Simulation summary

Compound	Space group	System	Theory	Remark	Result	experimental value
GaSbSe4	P-42c, No. 112	-	EV93	-	⟨ε_∞⟩ 5.757; zero-frequency electronic refractive index (directional average) 2.399	-
orthorhombic tungsten diphosphide	-	+1% (100) biaxial strain	PBEsol	-	cell volume per atom 14.7 Å³/atom	unstrained WP2 (Cmc21): volume 14.64 Å³/atom (diffraction)
Sr3CuAg2As3	R32	at 4 GPa	PET-OMat-S (machine-learned potential)	-	cell volume per atom 23.2 Å³/atom	-
Nb3MoS8	R3m	+1.5% biaxial strain in the (0001) plane	rVV10	-	cell volume per atom 20.0 Å³/atom	-
Ta3Ni	Pm-3n, No. 223	-	MACE-MPA-0 (machine-learned potential)	-	cell volume per atom 16.1 Å³/atom	-
La2PtPdP2	P-6m2, No. 187	-1% (0001) biaxial strain	PET-OMat-S (machine-learned potential)	without LO-TO splitting	highest-frequency Γ mode without LO–TO splitting 275 cm^-1	-
Al2BNP2	Cm	-	MACE-MPA-0 (machine-learned potential)	without LO-TO splitting	highest-frequency Γ mode without LO–TO splitting 641 cm^-1	-
Nb2Ni	I4/mcm, No. 140	-	HSE12	-	computed VBM–CBM gap 0.00 eV	-
Hf2TaTiN2	Amm2	-	PBEsol	-	cell volume per atom 13.8 Å³/atom	-
sulfur(IV) oxide (SO2)	P212121, No. 19	+3% [001]/[010] shear strain	TASK	-	computed direct band gap 3.840 eV	-
MgHg3Zn2S2Se4	P1, No. 1	-	PBEsol	-	aggregate shear-wave velocity V_S 1.717 km/s; θ_D from the mean sound velocity 197.2 K	-
BaSrLaNbO6	Cm, No. 8	-	r2SCAN	doubtful	orientationally averaged effective hole mass (harmonic average) 3.253 m0	-
Al5P3BiSb	R3m, No. 160	-	r2SCAN	without LO-TO splitting	highest-frequency Γ mode without LO–TO splitting 443 cm^-1	-
MgGeSe2	P-3m1, No. 164	-	PBEsol	without LO-TO splitting	highest-frequency Γ mode without LO–TO splitting 270 cm^-1	-
NaSrAlF6	P312, No. 149	-	MS-PBEl	-	cell volume per atom 14.6 Å³/atom	NaSrAlF6 (Pna21): volume 12.72 Å³/atom (diffraction)
V2Pt3Zn	P4/mmm	-	PET-OMAD-S (machine-learned potential)	-	Voigt–Reuss–Hill shear modulus 113.4 GPa; E_VRH 291.6 GPa; second-order elastic constant C11 425.8 GPa; second-order elastic constant C12 99.55 GPa; second-order elastic constant C13 164.6 GPa; second-order elastic constant C33 332.6 GPa	-